Compound & Symmetry & Case & Method & Remark & Result & experiment \\
\hline
IrPt & C2/m & at 2 GPa & CHGNet 0.3.0 (machine-learned potential) & - & volume per atom 15.0 Å³ per atom & - \\
In₂TiAlSbAs₃ & Cm, no. 8 & - & MACE-MPA-0 (machine-learned potential) & without LO-TO splitting & maximum zone-center phonon frequency (no LO-TO splitting) 302 1/cm & - \\
AlB2-type MgB2 & P6/mmm & - & r2SCAN & - & formation energy per atom -0.19 eV per atom & formation enthalpy = -51.5 kJ/mol (calorimetry) \\
LaAl₂B & P6₂22, no. 180 & - & MACE-MPA-0 (machine-learned potential) & - & volume per atom 18.7 Å³ per atom & - \\